With r²SCAN+rVV10, we obtain for Au₂CdPd₆Zn₃ (space group I4mm, No. 107) an E_form of -0.43 eV per atom.
Calculations on AlBGa₂Sb₄ (space group P-42m, No. 111) with PET-MAD-S 1.6 (machine-learned potential) yield an E_form of -0.01 eV per atom.
Calculations on CHfN₃Ti₃ (space group P4mm, No. 99) with r²SCAN+SOC yield an E_form of -1.72 eV per atom.
Calculations on CuFeSe₂ (copper iron diselenide) (space group P-4m2, No. 115) with rVV10 (remark: not the ground state) yield an E_form of -0.10 eV per atom.
Calculations on ordered Mg₀.₇₅Zn₀.₂₅Te (space group I-42m, No. 121) with PBEsol yield an E_form of -0.71 eV per atom.
Calculations on ordered Mg₀.₇₅Zn₀.₂₅O (space group C2/m, No. 12) with r²SCAN yield an E_form of -2.61 eV per atom.
With r²SCAN, we obtain for Co2MnAl (space group P4/mmm) an E_form of -0.36 eV per atom. In experiments on Co2MnAl (alloy, Pm-3m), the formation enthalpy is -110.4 kJ/mol (298 K, high-temperature direct synthesis calorimetry).
Calculations on AlLiS₄Sn (space group I-4, No. 82) with SevenNet-l3i5 (machine-learned potential) yield an E_form of -0.88 eV per atom.
Calculations on SrMgAu5 (space group I-4m2) with PET-MAD-S 1.6 (machine-learned potential) yield an E_form of -0.57 eV per atom.
Calculations on BaCaMgTe₃ (space group Cmcm, No. 63) with PET-OMat-S (machine-learned potential) yield an E_form of -1.42 eV per atom.
With PBEsol, we obtain for C₅HfSi₂W₂ (space group P3m1, No. 156) an E_form of 0.26 eV per atom.
With PET-OMat-S (machine-learned potential), we obtain for ordered Sn₀.₂₅Ge₀.₆₂₅Si₀.₁₂₅ (space group P3m1, No. 156) an E_form of 0.06 eV per atom.